Simulation summary

* marcasite-type CrSb2: BEEF-vdW a 6.113 Å, lattice parameter b 7.001 Å, lattice constant c 3.353 Å [expt.: a = 6.027, b = 6.874, c = 3.272 Å (diffraction, on the paper's own axes)]
* paramelaconite (Cu4O3): r2SCAN meta-GGA a 5.799 Å, lattice constant c 9.846 Å [expt.: a = 5.837, c = 9.932 Å (paramelaconite)]
* Pb2Pd (I4/mcm): r2SCAN0 a 6.804 Å, lattice constant c 5.996 Å [expt.: a = 6.849, c = 5.833 Å (CuAl2 type, X-ray diffraction)]
* SrMgSnSe4 (Fdd2): BEEF-vdW a 22.303 Å, lattice parameter b 22.443 Å, lattice constant c 13.661 Å [expt.: a = 21.76, b = 21.858, c = 13.406 Å (293 K, diffraction, on the paper's own axes)]
* ScGdS3 (Pnma): DFT (PBEsol) a 7.012 Å, lattice parameter b 9.373 Å, lattice constant c 6.304 Å [expt.: a = 7.036, b = 9.457, c = 6.383 Å (diffraction, on the paper's own axes)]
* scheelite GdLiF4: B3LYP a 5.257 Å, lattice constant c 11.069 Å
* ZrSe3 (P21/m): revPBE a 5.562 Å, lattice parameter b 3.805 Å, lattice constant c 12.209 Å, ∠(a, c) 90.30 deg [expt.: a = 5.411, b = 3.749, c = 9.44 Å (on the paper's own axes)]
* orthorhombic PtGe: r2SCAN+D4 a 5.751 Å, lattice parameter b 3.702 Å, lattice constant c 6.108 Å [expt.: a = 5.75, b = 3.72, c = 6.11 Å (powder, X-ray diffraction, on the paper's own axes)]
* C14 Laves phase NbFe2 (P63/mmc): RPBE a 4.835 Å, lattice constant c 7.986 Å [expt.: a = 4.82, c = 7.87 Å (MgZn2 type, inclusions in sintered Nd-Fe-B magnet)]
* Sn4As3 (R-3m): r2SCAN0 a 4.078 Å, lattice constant c 36.995 Å [expt.: a = 4.09, c = 36.06 Å (laitakarite type)]
* WCl4 (C2/m): PBE0 a 13.393 Å, lattice parameter b 6.445 Å, lattice constant c 8.708 Å, ∠(a, c) 130.20 deg [expt.: a = 11.782, b = 6.475, c = 8.062 Å (single crystal, single-crystal X-ray diffraction, on the paper's own axes)]
* tetragonal BaC2 (I4/mmm): HSE06 hybrid DFT a 4.377 Å, lattice constant c 7.216 Å [expt.: a = 4.4, c = 7.04 Å (CaC2 type)]
* CuLaOSe (P4/nmm): MS2 a 4.029 Å, lattice constant c 8.715 Å [expt.: a = 4.066, c = 8.812 Å]
* C15 Rh2Ho: HSE06+D3 a 7.333 Å [expt.: a = 7.426 Å (C15 Cu2Mg type)]
* A15 AuZr3: MS2 a 5.479 Å [expt.: a = 5.482 Å (A15)]
* B2 NiTi: revTPSS a 2.974 Å [expt.: a = 3.01 Å (CsCl type)]